DFT results

compound; symmetry; system; method; remark; result; experiment
rhombohedral BiFeO3; -; at a pressure of 1.5 GPa; PBE; -; maximum spin magnetic moment on a single atom 3.691 Bohr magnetons; BiFeO3 (R3c): ordered moment = 3.9 μB (for Fe, give or take 0.2, including the spin that spreads onto neighbouring oxygen, at 5 K, by inelastic neutron scattering, on a single crystal)
BaLaRu2O6; Fm-3m; -; SevenNet-l3i5 (machine-learned potential); -; "GH 56.09 GPa; Young's modulus (Voigt–Reuss–Hill average) 151.7 GPa; second-order elastic constant C11 258.3 GPa; second-order elastic constant C12 126.9 GPa; second-order elastic constant C44 50.46 GPa; Poisson's ratio (Voigt–Reuss–Hill average) 0.352"; -
orthorhombic-I HfO2; -; ε_biax = +1.6% in the (100) plane; SevenNet-0 (machine-learned potential); -; "strain-induced change in total energy 5.027 meV per atom; ⟨σ∥⟩ (tension positive) 4.475 GPa"; -
Al3P3As8; P-6; -; PET-OMat-S (machine-learned potential); -; atomic volume 26.2 Å³ per atom; -
dhcp Pd; P63/mmc; +3% biaxial strain in the (0001) plane; PBE; without LO-TO splitting; highest Γ-point phonon frequency 210 cm^-1; -
NiSc; Pm-3m; -; LDA; doubtful: the k-mesh, or the interpolation on it, may be too coarse; density of states within about 0.2 eV of the Fermi energy 0.620 states/eV per atom; -
In3AlP4; R3m; +2% biaxial strain in the (0001) plane; GFN1-xTB (tight binding); -; atomic volume 25.7 Å³ per atom; -
AsPSe3; C2/m; -; PET-OMAD-S+D3(BJ) (machine-learned potential); -; bulk modulus K 49 GPa; -
Sn; Ia-3; -; LDA; -; lowest q = 0 optical phonon frequency ν_opt (minus sign if imaginary) 41.44 cm^-1; -
MnOsSn; P6_3/mmc; -; LDA; -; net magnetic moment μ 0.95 μB/atom; -
EuSrHfZrO6; F-43m; -; LAK; -; net magnetic moment μ 0.70 μB/atom; -
FePd; R-3m; ε_biax = -1% in the (10-10) plane; LDA; -; "density of states within about 0.2 eV of the Fermi energy 0.803 states/eV per atom; mean Fermi speed 4.025 10⁵ m/s; near-EF spin polarization -65.97 %; maximum spin magnetic moment on a single atom 2.778 Bohr magnetons; strain-induced change in total energy 2.989 meV per atom; ⟨σ∥⟩ (tension positive) -3.636 GPa"; unstrained FePd (CuAu type, P4/mmm): ordered moment = 2.9 μB (for Fe, ordered state)
ScGaO3; R3c; -3% uniaxial deformation along [0001], cell otherwise fixed; PBE; -; theoretical lowest direct bandgap 4.250 eV; -
24R-SiC; -; -; PBE; -; E_f -0.27 eV/atom; SiC (cubic, beta, F-43m): formation enthalpy = -0.338 eV/atom (298.15 K)
GaPO4; I-4; -; PBEsol; without LO-TO splitting; highest Γ-point phonon frequency 1034 cm^-1; -
WNb; Cmmm; -; PBEsol; -; "shear sound speed (polycrystalline) 2.513 km s⁻¹; Debye temperature (elastic) 330.5 K"; -